Simulation summary

Task: estimate the GGA-PBEsol result for antifluorite Na2Se (Fm-3m) (+1% biaxial strain in the (001) plane).
Answer: volume 26.3 Å³/atom
In the lab, unstrained Na2Se (Fm-3m) shows a volume of 26.31 Å³/atom (diffraction).

Q: What does vdW-DF-cx give for 3R-CuGaO<sub>2</sub> (at 5 GPa)?
A: The volume is 10.8 Å³/atom.
In experiments on CuGaO2 (R-3m) at ambient pressure, the volume is 11.32 Å³/atom (diffraction).

Q: What does DFT-LDA give for CaZn<sub>5</sub> (P6/mmm)?
A: The volume is 15.9 Å³/atom.

Task: estimate the r²SCAN result for ZB GaAs (at 2 GPa).
Answer: volume 22.2 Å³/atom
Experiment gives GaAs (F-43m) at ambient pressure a volume of 22.59 Å³/atom (diffraction).

Q: What does GGA-PBE give for γ-TiAl (P4/mmm) (at 2 GPa)?
A: The volume is 16.0 Å³/atom.

Q: What does PET-OMAD-S (machine-learned potential) give for Ga<sub>2</sub>NP (R3m)?
A: The volume is 15.5 Å³/atom.

Q: What does Tersoff (force field) give for 2H-SiC (P63mc)?
A: The volume is 10.4 Å³/atom.
Experiment gives SiC (P63mc) a volume of 10.34 Å³/atom (diffraction).

Q: What does EAM (force field) give for CuAl<sub>3</sub> (R-3m) (remark: doubtful: it relaxed to a cell whose proportions differ from the given one's by over 8%)?
A: The volume is 15.5 Å³/atom.